{"formula": "(001)-oriented CrB-type ZrAl surface", "xc": "r2SCAN+rVV10", "surface energy per unit area [J m⁻²]": 2.00}
{"formula": "BaW2O6", "sg": "C2/m, No. 12", "case": "element: Ba", "xc": "r2SCAN, harmonic", "one-dimensional root-mean-square displacement of barium at 298 K from r2SCAN [angstrom]": 0.099}
{"formula": "Al2GeTe", "sg": "I-42d, No. 122", "xc": "derived from AMSET without the carriers' screening of phonons (r2SCAN's bands fitted to HSE06's, with spin-orbit coupling), and from the phonons' Boltzmann equation (r2SCAN)", "dimensionless figure of merit at 600 K, optimised over electron concentration, with the phonon thermal conductivity scaled from 300 K": 0.16}
{"formula": "Mg6TiO8", "sg": "Fm-3m, No. 225", "xc": "Boltzmann equation in the hybrid HSE06", "off-diagonal fraction κOD/κL at 600 K from phonon Boltzmann transport at the HSE06 level [%]": 17.78, "lattice thermal conductivity anisotropy ratio κ_max/κ_min at 600 K (BTE, HSE06)": 1.00, "κL along the lowest-κ direction at 600 K (HSE06, BTE) [W m⁻¹ K⁻¹]": 5.71, "phonon ⟨Γ/ω⟩ at 600 K (HSE06, BTE) [%]": 3.95, "κl,avg (HSE06, T = 600 K) [W m⁻¹ K⁻¹]": 5.71}
{"formula": "ordered Sc0.5In0.5N", "sg": "Pmc21, No. 26", "xc": "HSE06", "computed Eg (direct) [eV]": 3.30, "crystallographic density Dx [g cm⁻³]": 5.25, "formation energy with respect to competing phases [meV atom⁻¹]": 182}
{"formula": "CuAl3As2Te2", "sg": "P-4m2, No. 115", "xc": "HSE06", "heat of formation [eV per atom]": -0.55}
{"formula": "YTa7O19", "sg": "P-6c2", "xc": "r2SCAN with independent particles and HSE06's gap", "Abbe number": 29.4, "variation of the optical absorption onset with polarisation [eV]": 0.21, "electronic contribution to the relative permittivity at the independent-particle level": 4.62, "photovoltaic efficiency limit for an absorber thickness of 500 nm [%]": 0.0, "optical absorption coefficient α at 589 nm [per μm]": 0.00}
{"formula": "TiSn9O20", "sg": "C2/m, No. 12", "xc": "r2SCAN", "lattice contribution to the thermal conductivity along a at 300 K (Boltzmann transport, r2SCAN functional) [W m⁻¹ K⁻¹]": 26.09, "κ_lat,b (300 K, BTE, r2SCAN) [W m⁻¹ K⁻¹]": 23.43, "lattice thermal conductivity κL in the c direction at 300 K from the phonon BTE with the r2SCAN functional [W m⁻¹ K⁻¹]": 21.70, "phonon MFP at 50% of cumulative κL at 300 K from the Boltzmann transport equation with r2SCAN [nm]": 73.9, "isotope-pure κph at T = 300 K, averaged over directions (BTE, r2SCAN) [W m⁻¹ K⁻¹]": 24.54, "4-phonon to total scattering rate ratio for heat-carrying modes (phonon BTE, r2SCAN, 300 K) [%]": 3.6}
{"formula": "stannite Cu2ZnSiTe4", "sg": "I-42m, No. 121", "xc": "AMSET without the carriers' screening of phonons (r2SCAN's bands fitted to HSE06's, with spin-orbit coupling)", "fraction of hole scattering due to polar phonons in the pure crystal at 600 K [%]": 90, "best-to-worst-axis S²σ ratio at 600 K from AMSET, at the hole concentration that maximises the best-axis S²σ": 1.0, "AMSET best-axis power factor S²σ at optimal hole doping at 600 K [μW/(cm K²)]": 30.4, "AMSET electrical conductivity at 600 K for a hole concentration of 10¹⁹ cm⁻³ [S/cm]": 140, "AMSET-calculated mobility at 600 K for a hole concentration of 10¹⁹ cm⁻³ [cm2/V·s]": 88}
{"formula": "(10-11)-oriented Sb2AsTe surface", "sg": "R-3m, No. 166", "xc": "r2SCAN+rVV10", "remark": "perhaps lowered by a distortion", "surface energy per unit area [J m⁻²]": 0.27}
{"formula": "In2GeS", "sg": "I-42d, No. 122", "xc": "strained cells' levels (r2SCAN, without spin-orbit coupling)", "deformation potential constant E1 for electrons [eV]": 5.5}
{"formula": "ScZr3N4", "sg": "Cmmm, No. 65", "case": "spin-orbit: if heavy", "xc": "r2SCAN", "phonon-limited resistivity along the most conductive direction at 300 K [uOhm cm]": 14.77, "ratio of the resistivity along the least conductive direction to that along the most conductive": 1.22, "ρph(77 K) from Ziman's formula (r2SCAN, with any SOC correction) [uOhm cm]": 1.34, "d ln ρe-ph/dT at T = 300 K (r2SCAN, SOC-corrected where applicable) [% per K]": 0.440, "Drude momentum relaxation time of electrons at 300 K in r2SCAN, with any spin-orbit coupling correction included [fs]": 6.0, "unscreened free-carrier plasma energy (r2SCAN meta-GGA, any SOC correction included) [eV]": 7.03}
{"formula": "ZrSnSe4", "sg": "P-3m1, No. 164", "case": "temperature: 300", "xc": "Boltzmann equation in r2SCAN+rVV10", "average lattice thermal conductivity at 300 K from the Boltzmann transport equation with r2SCAN [W m⁻¹ K⁻¹]": 7.04, "κ_lat along the lowest-conductivity axis (T = 300 K, r2SCAN+rVV10) [W m⁻¹ K⁻¹]": 1.32, "lattice thermal conductivity anisotropy ratio κ_max/κ_min at 300 K (BTE, r2SCAN)": 7.51, "mean relative phonon linewidth at 300 K (dispersion-corrected r2SCAN) [%]": 1.7, "Wigner coherence term as a fraction of the total lattice thermal conductivity at 300 K (r2SCAN, Boltzmann transport) [%]": 2.00}
{"formula": "ZrRu3C", "sg": "Pm-3m", "xc": "phonons alone in r2SCAN, at 300 K", "r2SCAN electron mean free path at 300 K [nm]": 19.7}
{"formula": "B19 WIr", "xc": "PBEsol", "magnetic moment per atom [μB/atom]": 0.00}
{"formula": "Sm2Cr2Fe15", "sg": "R-3m", "xc": "r2SCAN+DMFT at 600 K with a fixed double counting", "remark": "4f levels left out", "DMFT-calculated visible light transmission (VLT) through a 10 nm metal layer [%]": 18, "energy gap of the paramagnetic phase in the DMFT optical-response calculation [eV]": 0.0, "ratio of DMFT to DFT optical spectral weight up to 0.5 eV [%]": 81, "α_DMFT(λ = 5000 nm) [per μm]": 32.7, "reflectivity at 5000 nm (DMFT) [%]": 86, "DMFT solar absorptance of a flat surface [%]": 31.9}
{"formula": "Ru2FeSi", "sg": "Fm-3m", "experiment": "ordered moment 3.7 μB (Heusler, L21/B2, for Fe, 4.2 K)", "xc": "PBEsol", "site magnetic moment (max.) [Bohr magnetons]": 2.85, "μ0M [T]": 0.87, "magnitude of the spin polarization at the Fermi level [%]": 55, "energy by which FM order is favored over the best competing order [meV per magnetic atom]": 60}
{"formula": "ScBr", "sg": "R-3m, No. 166", "xc": "r2SCAN+rVV10", "heat of formation [eV per atom]": -1.33}
{"formula": "CdSiAsP", "sg": "I212121, No. 24", "xc": "DD-r2SCANH with spin-orbit coupling", "computed electronic band gap [eV]": 1.91}
{"formula": "CoAl3O6", "sg": "R3, No. 146", "xc": "r2SCAN", "offset of the first spectral maximum above the first inflection [eV]": 0.4}
{"formula": "(0001)-oriented Hf3GaC2 surface", "sg": "P63/mmc, No. 194", "xc": "r2SCAN", "surface energy per unit area [J m⁻²]": 2.23}
{"formula": "ZrSiO4", "sg": "I41/amd", "experiment": "thermal conductivity 5.02 W/(m K) (zircon, ceramic, 298 K)", "xc": "Slack's formula on r2SCAN's elastic constants", "lattice thermal conductivity at 300 K from the Slack model [W m⁻¹ K⁻¹]": 15.5}
{"formula": "thortveitite (Sc2Si2O7)", "experiment": "thermal conductivity 9.3 W/(m K) (polycrystal, 295 K, steady-state thermoreflectance)", "xc": "Boltzmann equation in r2SCAN", "Wigner coherence term as a fraction of the total lattice thermal conductivity at 300 K (r2SCAN, Boltzmann transport) [%]": 4.31, "lattice thermal conductivity anisotropy ratio κ_max/κ_min at 300 K (BTE, r2SCAN)": 1.12, "lattice thermal conductivity along the least conductive direction at 300 K (r2SCAN) [W m⁻¹ K⁻¹]": 9.25, "r2SCAN BTE mode-averaged phonon linewidth normalized by frequency at 300 K [%]": 1.74, "average lattice thermal conductivity at 300 K from the Boltzmann transport equation with r2SCAN [W m⁻¹ K⁻¹]": 9.66}
{"formula": "orthorhombic NiSi", "sg": "Pnma, No. 62", "experiment": "volume 12.15 Å³/atom (diffraction)", "xc": "r2SCAN, at 300 K with vibrations", "r2SCAN volume at 300 K including vibrational effects [Å3/atom]": 12.03}